DFT results

formula, space group, system, theory, remark, result, experimental value
MoSe2 (molybdenum diselenide), P-6m2, -, GFN1-xTB (tight binding), doubtful: it relaxed to a cell whose proportions differ from the given one's by over 8%, hole effective mass (harmonic mean over directions) 1.559 mₑ, "MoSe2 (P63/mmc): hole mass = 0.6 m_e (monolayer, 80 K, micro-ARPES)"
Mg2HgCdSe4, P3m1, -, TASK, -, hole effective mass (harmonic mean over directions) 0.421 mₑ, -
beta-acetonitrile (C2H3N), Cmc2_1, under 2 GPa, TASK, doubtful, hole effective mass (harmonic mean over directions) 1.697 mₑ, -
SrTa2O6 (strontium metatantalate), P-31m, +2.4% (10-10) biaxial strain, MS0, doubtful, hole effective mass (harmonic mean over directions) 5.136 mₑ, -
BaCaCu4O6, P2_1/m, -, r2SCAN+rVV10, doubtful, hole effective mass (harmonic mean over directions) 1.008 mₑ, -
C6H6In2F2S4, P-1, under 1 GPa, r2SCAN+D3(BJ)-ATM+SOC, doubtful, hole effective mass (harmonic mean over directions) 3.567 mₑ, -
Li2NbVS4, P-6m2, -, TM, doubtful: the cell isn't fully relaxed, hole effective mass (harmonic mean over directions) 0.855 mₑ, -
Tl3SeO4F, I4/mcm, +1.2% [001] uniaxial strain, DFT-PBEsol, -, hole effective mass (harmonic mean over directions) 0.840 mₑ; strain energy 0.163 meV atom⁻¹; uniaxial stress (tension positive) 0.323 GPa, -